Computed values

- W<sub>2</sub>Re<sub>10</sub>C<sub>7</sub> in P6<sub>3</sub>/mmc: DFT (r2SCAN) E<sub>form</sub> -0.10 eV/atom
- CaAlGe<sub>3</sub> in R3m: DFT (r2SCAN) crystal density 4.06 g/cm3, energy relative to competing phases 126 meV per atom, cohesive energy 3.75 eV/atom, density of states at the Fermi energy 0.36 per eV per atom
- NiPd<sub>2</sub>Ag<sub>2</sub> in R-3m: DFT (r2SCAN) shear modulus 48 GPa, Young's modulus of elasticity 129 GPa
- ordered Mg<sub>0.2</sub>Hg<sub>0.8</sub>Se in I-4m2: r2SCAN+rVV10 bulk modulus 50 GPa
- La<sub>2</sub>Rh<sub>3</sub>C<sub>2</sub> in Cmmm: DFT (r2SCAN) volume 18.3 A^3/atom
- Rb<sub>4</sub>K<sub>2</sub>CdP<sub>2</sub>Te in R-3m: DFT (r2SCAN) crystal density 2.82 g/cm3, energy relative to competing phases 6 meV per atom, cohesive energy 2.16 eV/atom
- Bi<sub>4</sub>As<sub>2</sub>S<sub>3</sub> in Pnma: r2SCAN+rVV10 E<sub>form</sub> -0.20 eV/atom
- Ba<sub>2</sub>Au(PO<sub>4</sub>)<sub>2</sub> in C2/m: hybrid DFT (HSE06) calculated direct band gap 2.45 eV
- V<sub>2</sub>O<sub>5</sub> in Cmm2: DFT (r2SCAN) E<sub>form</sub> -2.45 eV/atom [expt.: V2O5 (Pmmn): formation enthalpy = -1550 kJ/mol (298 K, Kubaschewski thermochemical tables)]
- MoMn3AlAs4 in Cmc21: r2SCAN+rVV10 (remark: the magnetic order is undecided) maximum magnetic moment on an individual atom 3.81 Bohr magnetons, net magnetization 0.00 T, abs(P(E<sub>F</sub>)) 0.00 %, ferromagnetic stabilization energy relative to the lowest competing magnetic order -1 meV per magnetic atom
- ScGe<sub>3</sub>Te in P-3m1: DFT (r2SCAN) E<sub>form</sub> -0.48 eV/atom
- Co<sub>2</sub>HfSnO<sub>6</sub> in P-3m1: r2SCAN+U+rVV10 net magnetic moment μ 0.00 Bohr magnetons per atom
- ZrNbMn<sub>2</sub>FeZn in C2/m: DFT (r2SCAN) maximum magnetic moment on an individual atom 3.16 Bohr magnetons, net magnetization 0.00 T, abs(P(E<sub>F</sub>)) 0.00 %, ferromagnetic stabilization energy relative to the lowest competing magnetic order -70.9 meV per magnetic atom
- Li<sub>2</sub>CdGe in P-3m1: DFT (r2SCAN) net magnetic moment μ 0.00 Bohr magnetons per atom
- BaRh<sub>2</sub>SiS<sub>6</sub> in P-1: hybrid DFT (HSE06) volume 22.3 A^3/atom
- CrHf<sub>3</sub>N<sub>5</sub> in Cmcm: DFT (r2SCAN) maximum magnetic moment on an individual atom 2.38 Bohr magnetons, net magnetization 0.00 T, ferromagnetic stabilization energy relative to the lowest competing magnetic order -87 meV per magnetic atom